1. GdSI, S-site Bi in a sheet, substitution level 1/12: r²SCAN largest single-site spin moment (m$_{max}$) 7.029 μB
2. CrCuO$_{2}$ [Cmcm, orthorhombic]: vdW-DF2 largest single-site spin moment (m$_{max}$) 2.646 μB [measured: CrCuO2 (R-3m): ordered moment = 2.8 μB (single crystal, for Cr, 5 K, neutron diffraction)]
3. Mg2VI6 [P-31m]: r²SCAN largest single-site spin moment (m$_{max}$) 2.781 μB
4. K2MnF5 [P4/mmm]: r²SCAN (remark: not the ground state) largest single-site spin moment (m$_{max}$) 3.725 μB
5. LiMnF4 [P21/c], (001) surface, 13.1 Å film: HSE06 largest single-site spin moment (m$_{max}$) 3.453 μB
6. rhombohedral NbKO$_{3}$ [R3m, rhombohedral], Nb-site In, substitution level 1/7: r²SCAN largest single-site spin moment (m$_{max}$) 0.167 μB
7. FeIn2Se4 [I-4]: AM05 largest single-site spin moment (m$_{max}$) 3.452 μB
8. SnSi$_{5}$Ge$_{6}$ [P2, monoclinic], neutral Si self-interstitial, supercell size: 24 atoms: PBE0 largest single-site spin moment (m$_{max}$) 0.000 μB
9. MnRbCs$_{2}$O$_{4}$(100) slab [Imm2, orthorhombic], d$_{slab}$ = 12.5 Å: PBEsol largest single-site spin moment (m$_{max}$) 1.447 μB
10. GaMoO$_{4}$(110) slab [I4$_{1}$md, tetragonal], d$_{slab}$ = 4.6 Å: HSE03 largest single-site spin moment (m$_{max}$) 0.531 μB
11. Fe$_{2}$P$_{2}$O$_{7}$, (010) slab, around 12 angstroms thick, outermost iron swapped out for chromium: HISS largest single-site spin moment (m$_{max}$) 3.584 μB
12. Cs2TlRuF6 [Fm-3m]: r2SCAN+D3(BJ)-ATM largest single-site spin moment (m$_{max}$) 0.712 μB
13. AlCoMn$_{2}$ [F$\bar{4}$3m, cubic]: optB88-vdW (remark: doubtful) largest single-site spin moment (m$_{max}$) 2.439 μB
14. perovskite TiYO$_{3}$: PBE0-1/3 (remark: doubtful: differences from other cells or methods may come from unequal k-meshes, smearings or other settings) largest single-site spin moment (m$_{max}$) 0.747 μB [measured: ordered moment = 0.77 μB (powder, for Ti, low temperature, neutron diffraction)]
15. CoZn$_{3}$Te$_{4}$O$_{12}$ [P$\bar{1}$, triclinic]: N12 largest single-site spin moment (m$_{max}$) 2.481 μB, energy relative to the composition-weighted average of CoTeO$_{3}$ and ZnTeO$_{3}$ in their Pnma forms 1.481 meV atom⁻¹
16. Ho2O3 [P-3m1]: PBEsol+SOC (remark: not the ground state) largest single-site spin moment (m$_{max}$) 3.724 μB, maximum magnitude of the site-projected orbital moment 3.295 μB
17. hexagonal Ga$_{2}$S$_{3}$, S-site C (site 3 of 3), substitution level 1/18: r²SCAN (remark: doubtful) largest single-site spin moment (m$_{max}$) 1.121 μB
18. Cs3RbBr4 [Cmmm], Te substituting for Br (next to 5 Cs and 1 Rb), 1 in 16: vdW-DF2 (remark: doubtful: differences from other cells or methods may come from unequal k-meshes, smearings or other settings) largest single-site spin moment (m$_{max}$) 0.412 μB
19. GdO2 [C2/m], (010) surface, 7.8 Å film: HISS largest single-site spin moment (m$_{max}$) 6.912 μB
20. ilmenite-type TiNiO$_{3}$: TASK (remark: not the ground state) largest single-site spin moment (m$_{max}$) 1.671 μB [measured: ordered moment = 2.3 μB (for Ni, neutron diffraction)]
21. YAcNa$_{2}$S$_{4}$ [P2/m, monoclinic], S-site As (next to 2 Ac, 3 Na and 1 Y), substitution level 1/16: r²SCAN (remark: doubtful: differences from other cells or methods may come from unequal k-meshes, smearings or other settings) largest single-site spin moment (m$_{max}$) 0.562 μB
22. Fe2MnGeN [I4/mcm]: HSE06 (remark: doubtful: the run may have ended in a false, metastable or unconverged electronic or spin state) largest single-site spin moment (m$_{max}$) 3.478 μB
23. dittmarite-type KH2NiPO5, (100) face, 8.3 Å thin film: r²SCAN largest single-site spin moment (m$_{max}$) 1.706 μB
24. Ni$_{2}$Ge$_{3}$O$_{8}$ [C2/m, monoclinic]: PBEsol largest single-site spin moment (m$_{max}$) 1.556 μB
25. M'-type TaGdO$_{4}$(010) slab, d$_{slab}$ = 5.5 Å: HISS largest single-site spin moment (m$_{max}$) 6.915 μB
26. NiMg$_{2}$O$_{3}$(11$\bar{2}$0) slab [P$\bar{3}$m1, trigonal], d$_{slab}$ = 7.5 Å: r²SCAN largest single-site spin moment (m$_{max}$) 1.674 μB
27. MnHf [Fd$\bar{3}$m, cubic], Hf-site Ta, substitution level 1/12: PBEsol (remark: doubtful: two programs disagree under PBEsol) largest single-site spin moment (m$_{max}$) 0.562 μB
28. orthorhombic MnGdO$_{3}$: HSE12 (remark: not the ground state) largest single-site spin moment (m$_{max}$) 6.948 μB
29. IrSr$_{3}$O$_{6}$ [P2$_{1}$/c, monoclinic]: PBEsol (remark: not the ground state) largest single-site spin moment (m$_{max}$) 1.287 μB
30. VSrO$_{3}$(010) slab [P2$_{1}$/m, monoclinic], d$_{slab}$ = 5.9 Å: LDA largest single-site spin moment (m$_{max}$) 1.011 μB
31. VMoW$_{2}$O$_{8}$(010) slab [Cmm2, orthorhombic], d$_{slab}$ = 6.8 Å: HSE06 largest single-site spin moment (m$_{max}$) 1.534 μB
32. TiSrF$_{5}$ [C2/c, monoclinic]: r2SCAN+rVV10 largest single-site spin moment (m$_{max}$) 0.757 μB